First-principles data

Crystal	Space group	System	Functional	Result	experiment
CaMg2Bi2	P-3m1	+1.5% isotropic strain within the (0001) plane	DFT-PBEsol	lowest Γ-point phonon frequency excluding acoustic modes (imaginary reported as negative) 55.87 cm-1; Tr(κL)/3 at 300 K 3.748 W m⁻¹ K⁻¹; lattice thermal conductivity κ⊥ (normal to c) at 300 K 3.737 W m⁻¹ K⁻¹; lattice thermal conductivity in the c direction at 300 K 3.770 W m⁻¹ K⁻¹; average lattice thermal conductivity of the isotopically pure crystal at 300 K 3.765 W m⁻¹ K⁻¹	unstrained CaMg2Bi2 (P-3m1): thermal conductivity 2.91 W/(m K) (polycrystal, 295 K, less the electrons' part, measured total less Wiedemann-Franz electronic part); unstrained CaMg2Bi2 (P-3m1): thermal conductivity 2.9 W/(m K) (polycrystal, 302 K, less the electrons' part)
Hg4LaCd	P4/mmm	with the lattice vectors of Mg4LaCd	DFT-PBEsol	lowest Γ-point phonon frequency excluding acoustic modes (imaginary reported as negative) 30.84 cm-1	-